Ti₂MoAl (space group Ama2, No. 40) by PBEsol (remark: without LO-TO splitting) -> highest zone-center phonon frequency 339 cm⁻¹
ScRhPt₂ (space group P4/mmm, No. 123) by LDA -> density of states within about 0.2 eV of the Fermi level 0.782 states/eV per atom, mean Fermi velocity 4.413 10⁵ m/s
A15 Nb3Ga (space group Pm-3n) by rSCAN -> formation energy -0.24 eV per atom
Sr₂Cu₃AgTe₄ (space group C222, No. 21) by optPBE-vdW -> formation energy -0.63 eV per atom
LiCa₂AgBr₆ (space group R3, No. 146) by PET-MAD-S 1.6 (machine-learned potential) (remark: without LO-TO splitting) -> highest zone-center phonon frequency 231 cm⁻¹
CsSbS₂ (space group R3m, No. 160) by LDA -> hole mass (harmonic mean over directions) 1.259 m_e
Na₂LiSbS₄ (space group P4̄2m, No. 111) by PET-OMat-S (machine-learned potential) -> lowest optical phonon at the zone centre (negative if imaginary) 50.17 cm⁻¹
TaPd (space group P4/nmm, No. 129), +1.5% biaxial strain in the (001) plane by r2SCAN -> lattice constant a 3.337 Å, lattice constant c 5.967 Å, density 14.36 g/cm³, mean distance to the nearest neighbour 2.714 Å, shortest distance from Pd to its first shell of neighbours 2.714 Å, longest distance from Pd to its first shell of neighbours 3.337 Å
1T-platinum ditelluride, -1.6% biaxial strain in the (0001) plane by r2SCAN -> lattice constant a 3.981 Å, density 9.495 g/cm³, mean distance to the nearest neighbour 2.690 Å, shortest distance from Pt to its first shell of neighbours 2.690 Å, longest distance from Pt to its first shell of neighbours 2.690 Å [measured: unstrained PtTe2 (Cd(OH)2 type, P-3m1): a = 4.026, c = 5.221 Å (293 K, X-ray powder diffraction); unstrained PtTe2 (CdI2 type, P-3m1): density 9.8 g/cm³ (single crystal, slightly Pt-deficient, trace S, hydrostatic weighing)]
ordered Zr₀.₂₅Ti₀.₇₅Ag (space group P4mm, No. 99) by TM (remark: doubtful: it includes the strain energy of another functional's geometry) -> formation energy -0.04 eV per atom
ZrMnPt (space group P4/nmm, No. 129) by PBEsol (remark: not the ground state) -> volume 16.7 Å³ per atom
Pb4CdSTe4 (space group R-3m), +2% uniaxial strain along [1-100] by LDA -> energy relative to the unstrained cell 1.958 meV/atom, uniaxial stress, positive in tension 1.059 GPa
Au₅Sn (space group R32, No. 155) by HSE12 -> volume 18.4 Å³ per atom [measured: volume 17.88 Å³/atom (diffraction)]
K₂BaO₂ (space group P3̄m1, No. 164) by HSE06 -> theoretical smallest direct gap 3.703 eV
ordered In₀.₇₅Ga₀.₂₅P₀.₂₅Sb₀.₇₅ (space group R3m, No. 160) by HSE06 -> density of states within about 0.2 eV of the Fermi level 0.023 states/eV per atom
Rb3CuI2 (space group Immm), +0.5% biaxial strain in the (001) plane by r2SCAN -> theoretical smallest direct gap 2.634 eV
ZrPtCuAl (space group F-43m) by SOGGA11 -> volume 16.2 Å³ per atom
Ga₄NP₃ (space group Pmm2, No. 25) by PBEsol -> volume 17.6 Å³ per atom
Sb₃GaS₄Te₂ (space group Cm, No. 8) by r²SCAN+D3(BJ) (remark: doubtful) -> mean electronic relative permittivity 14.13, long-wavelength refractive index (mean over directions) 3.759
GaBP₂ (space group P4̄m2, No. 115) by PBEsol -> bulk modulus 117 GPa
mercury(II) tungstate (space group C2/c, No. 15) by r²SCANh -> theoretical band gap 3.51 eV
Cu₂ZnSiSe₂Te₂ (space group Fmm2, No. 42), -2% uniaxial strain along [001] by r2SCAN -> energy relative to the unstrained cell 1.455 meV/atom, uniaxial stress, positive in tension -0.958 GPa
CaSr5As4 (space group P-3m1) by r2SCAN -> formation energy -1.32 eV per atom
MgSiPSb (space group I2₁2₁2₁, No. 24) by r2SCAN (remark: without LO-TO splitting) -> highest zone-center phonon frequency 433 cm⁻¹
HfCdZn₄ (space group P4/mmm, No. 123) by N12 -> density of states within about 0.2 eV of the Fermi level 0.307 states/eV per atom
Ta₃W (space group Cmcm, No. 63) by r2SCAN -> density of states within about 0.2 eV of the Fermi level 0.976 states/eV per atom
Sc₂Pd₂Zn (space group Immm, No. 71) by r2SCAN -> resistivity at 300 K 27.6 μΩ cm
ZrGeSiN4 (space group Imma) by r2SCAN (remark: doubtful) -> hole mass (harmonic mean over directions) 0.748 m_e
W₂V₃ (space group Fmmm, No. 69) by r2SCAN -> volume 14.4 Å³ per atom
Cs₂InScS₄ (space group P3̄m1, No. 164) by r2SCAN -> lowest optical phonon at the zone centre (negative if imaginary) 44.42 cm⁻¹, mean electronic relative permittivity 5.288, long-wavelength refractive index (mean over directions) 2.300, birefringence (extraordinary less ordinary index) -0.174
FrLi₃S₂ (space group P3̄m1, No. 164), -2% biaxial strain in the (10-10) plane by r²SCAN+D4+SOC -> energy relative to the unstrained cell 1.019 meV/atom, mean in-plane stress, positive in tension -0.259 GPa
SrInCuS₃ (space group Cmcm, No. 63), on the lattice of SrYCuS3 by r2SCAN -> mean distance to the nearest neighbour 2.511 Å, mean distance from the In site to its 6 nearest neighbours 2.689 Å